Lattice constant c, by material and method

### SrRh2Ge2 (I4/mmm)
| source | value | notes |
|---|---|---|
| DFT (r2SCAN) | 10.87 Å | calculated |
| DFT (PBE) | 10.9 Å | calculated |
| experiment | 10.724 Å | ThCr2Si2 type, X-ray powder diffraction |

### K2GeF6 (P-3m1)
| source | value | notes |
|---|---|---|
| DFT (PBEsol) | 4.645 Å | calculated |
| DFT (r2SCAN) | 4.614 Å | calculated |
| experiment | 4.65 Å | X-ray diffraction |
| experiment | 4.66 Å | J1_13 type |

### BaNi9P5 (P63/mmc)
| source | value | notes |
|---|---|---|
| DFT (PBE) | 10.88 Å | calculated |
| experiment | 10.854 Å | - |

### SnBi4Te7 (P-3m1)
| source | value | notes |
|---|---|---|
| rev-vdW-DF2 | 24.13 Å | calculated |
| experiment | 23.99 Å | - |